DFT results

B2 cobalt aluminide (space group Pm-3m)
functional: LDA
elastic stiffness constant C$_{44}$: 158.3 GPa
ν (Hill average): 0.254
polycrystalline longitudinal sound velocity: 7.578 km s⁻¹
speed of sound (shear waves, polycrystal): 4.353 km s⁻¹
Debye temperature from elastic wave velocities: 647.6 K
experiment: Debye temperature = 630 K (calorimetric, adiabatic low-temperature calorimetry)

hexagonal close-packed ruthenium metal
functional: EAM (force field)
elastic stiffness constant C$_{44}$: 199.8 GPa
ν (Hill average): 0.316
polycrystalline longitudinal sound velocity: 7.611 km s⁻¹
speed of sound (shear waves, polycrystal): 3.946 km s⁻¹
Debye temperature from elastic wave velocities: 551.1 K
experiment: C44 = 180.6 GPa (hcp), Poisson's ratio = 0.25 (hcp), longitudinal speed of sound = 6530 m/s, or 6.53 km/s (hcp, 293 K), transverse speed of sound = 3740 m/s, or 3.74 km/s (hcp), Debye temperature = 555 K (compiled low-temperature limit)

WTaAl10 (space group P312)
functional: EAM (force field)
elastic stiffness constant C$_{44}$: 13.78 GPa

HfNb$_2$TaC$_4$ (space group R3m)
functional: PET-OMat-S (machine-learned potential)
elastic stiffness constant C$_{44}$: 200.4 GPa
ν (Hill average): 0.242
polycrystalline longitudinal sound velocity: 6.897 km s⁻¹
speed of sound (shear waves, polycrystal): 4.024 km s⁻¹
Debye temperature from elastic wave velocities: 586.7 K

ordered HgS$_{0.6}$Te$_{0.4}$ (space group I-4m2)
functional: PET-OMat-S (machine-learned potential)
elastic stiffness constant C$_{44}$: 20.67 GPa
ν (Hill average): 0.347
polycrystalline longitudinal sound velocity: 2.892 km s⁻¹
speed of sound (shear waves, polycrystal): 1.399 km s⁻¹
Debye temperature from elastic wave velocities: 149.5 K

CsCl-type ruthenium aluminide
functional: r²SCAN+rVV10
elastic stiffness constant C$_{44}$: 139.4 GPa
ν (Hill average): 0.272
polycrystalline longitudinal sound velocity: 6.928 km s⁻¹
speed of sound (shear waves, polycrystal): 3.875 km s⁻¹
Debye temperature from elastic wave velocities: 543.7 K
experiment: Poisson's ratio = 0.28 (polycrystal, experimental column of Table 8)

Sr2TiNbO6 (space group P4/mmm)
functional: SevenNet-l3i5 (machine-learned potential)
elastic stiffness constant C$_{44}$: 67.24 GPa

NbSiC2 (space group P3m1)
functional: PET-OMat-S (machine-learned potential)
elastic stiffness constant C$_{44}$: 24.09 GPa
ν (Hill average): 0.357
polycrystalline longitudinal sound velocity: 7.407 km s⁻¹
speed of sound (shear waves, polycrystal): 3.495 km s⁻¹
Debye temperature from elastic wave velocities: 505.3 K